Within GGA-PBEsol, SrVS3 [Cmc21, orthorhombic] is found to have a cell volume per atom of 19.7 A^3/atom.
Within GGA-PBEsol, β-Pu2O3 (+3.6% uniaxial strain along [11-20]) is found to have a cell volume per atom of 14.1 A^3/atom. Experimentally, unstrained Pu2O3 (P-3m1) has a volume of 15.21 Å³/atom (diffraction).
Cd6HfO8 [Fm-3m, cubic] (at 2 GPa) was studied in r²SCAN, where its cell volume per atom equals 13.7 A^3/atom.
GeSi7 [R-3m, rhombohedral] was studied in r²SCAN, where its cell volume per atom equals 21.6 A^3/atom.
Sr4Mg5La [P4/mmm, tetragonal] was studied in HSE06, where its cell volume per atom equals 35.9 A^3/atom.
MgHgSe2 [I-42d, tetragonal] was studied in r²SCAN, where its cell volume per atom equals 27.8 A^3/atom.
Ni2AuAl4 [R-3m] was studied in GGA-PBEsol, where its cell volume per atom equals 15.4 A^3/atom.
Within GGA-PBEsol, Ca2GdIn9 [I4/mmm, tetragonal] is found to have a cell volume per atom of 24.5 A^3/atom.